According to HSE06, ordered Ta₁.₅Nb₀.₅O₅ (space group Cm, No. 8) (+1.6% biaxial strain in the (001) plane) has a unit-cell parameter a of 7.788 Å, a lattice constant b of 7.817 Å, a unit-cell parameter c of 6.738 Å, a density ρ of 6.731 g/cm³, an average nearest-neighbor distance of 1.938 Å and a minimum first-shell coordination distance d_min of O of 1.862 Å.
At the mBEEF level, NbMoAl₆ intermetallic (space group P4/mmm, No. 123) shows a volume per atom of 15 Å³/atom.
According to rev-vdW-DF2, Sb₄S₃ (space group R3̄m, No. 166) has a volume per atom of 26 Å³/atom.
At the HSE06+D3 level, zirconium triselenide (ZrSe₃) (space group P2₁/m, No. 11) (-0.8% uniaxial strain along [001]) shows a unit-cell parameter a of 5.402 Å, a lattice constant b of 3.749 Å, a unit-cell parameter c of 9.565 Å, a density ρ of 5.668 g/cm³, an average nearest-neighbor distance of 2.528 Å and a minimum first-shell coordination distance d_min of Zr of 2.723 Å. Experimentally, ZrSe3 (monoclinic quasi-1D ZrSe3, P21/m) has a = 5.415, b = 3.753 Å (300 K, powder XRD, on the paper's own axes).
At the GGA-PBEsol level, In₅C₃P (space group P6₃mc, No. 186) shows a DOS near EF (about ±0.4 eV) of 0.100 states/eV per atom.
According to GLLB-SC, Li₂CdSiS₂Se₂ (space group Cc, No. 9) (+0.75% biaxial strain in the (001) plane) has a calculated energy band gap of 3.4 eV.
At the rSCAN level, ordered Cs₀.₂₅Rb₀.₂₅K₀.₅Cl (space group P2/m, No. 10) shows a 50th-percentile optical transition energy of 11.13 eV.
According to GGA-PBEsol, Os₄Au₅ intermetallic (space group I4/mmm, No. 139) has an elastic constant C33 of 388.3 GPa, an elastic constant C44 of 112.3 GPa, a Poisson's ratio νH in the Hill approximation of 0.348, a longitudinal wave velocity of the polycrystalline aggregate of 4.134 km/s, an isotropic aggregate VS of 1.997 km/s and a ΘD (elastic) of 267.1 K.
According to r2SCANh, Li₂HgSiSe₄ (space group Pmn2₁, No. 31) has a calculated energy band gap of 2.4 eV.
At the HSE06 level, Sn₃Pb₃STe₅ (space group Cm, No. 8) (-1.6% biaxial strain in the (001) plane) shows a calculated energy band gap of 0.5 eV.
At the r2SCAN+D3(BJ) level, C18H10Cl2P2O4 (space group P21/c) shows an E_f of -0.2 eV per atom.
At the r²SCAN level, CaAu₃Ni₂ intermetallic (space group P6/mmm, No. 191) shows a volume per atom of 18 Å³/atom.
According to GGA-PBEsol, AgRbK₂Cl₄ (silver rubidium potassium chloride) (space group P2/m, No. 10) has an isotropic aggregate VS of 1.600 km/s and a ΘD (elastic) of 171.7 K.
At the TM level, ScNiO3 (space group R-3c) shows a total magnetic moment per atom of 0.2 μ_B/atom.
According to GGA-PBEsol, RbTlZn2As2 (space group P-3m1) has an elastic constant C33 of 42.47 GPa, an elastic constant C44 of 16.90 GPa, a Poisson's ratio νH in the Hill approximation of 0.249, a longitudinal wave velocity of the polycrystalline aggregate of 3.352 km/s, an isotropic aggregate VS of 1.939 km/s and a ΘD (elastic) of 216.2 K.
At the r²SCAN level, NiVO₄ (nickel vanadium oxide) (space group P2/c, No. 13) (at 6 GPa) shows a total magnetic moment per atom of 0.2 μ_B/atom.
According to PBEsol+DMFT, Rh6CuNiGa8 (space group I4/mmm) has a largest paramagnetic-state d-shell local moment at long times of 0.060 μ_B, a largest equal-time local magnetic moment of any d shell of 1.164 μ_B and a mass enhancement factor of 1.097.
At the PET-OMat-S (machine-learned potential) level, RhIn₃ intermetallic (space group P4₂/mnm, No. 136) shows a volume per atom of 23 Å³/atom.
At the SCAN level, GeBiTe₃ (space group P2₁/m, No. 11) (remark: doubtful: it includes the strain energy of another functional's geometry) shows an E_f of 0.0 eV per atom.
According to PET-OMat-S (machine-learned potential), Zr₂IrRh₃ intermetallic (space group R3̄m, No. 166) has a B0 of 206 GPa.
At the RS-DDH level, Mg₂Nb₂O₇ (magnesium niobium oxide) (space group C2/m, No. 12) shows a calculated smallest direct gap of 6.191 eV.
According to GGA-PBEsol, chalcopyrite AgAlSe2 (space group I-42d) (+0.5% biaxial strain in the (001) plane) has a volume per atom of 24 Å³/atom. Experimentally, unstrained AgAlSe2 (I-42d) has a volume of 23.83 Å³/atom (diffraction).
According to SOGGA, InB₆As₇ (space group R3, No. 146) has an electron effective mass of 0.32 m_e.
At the r²SCAN level, MnCo3Al2 (space group P-3m1) shows a DOS near EF (about ±0.4 eV) of 0.522 states/eV per atom, a spin polarisation in the vicinity of the Fermi level of 39.43 % and a largest atomic spin magnetic moment of 2.933 μ_B.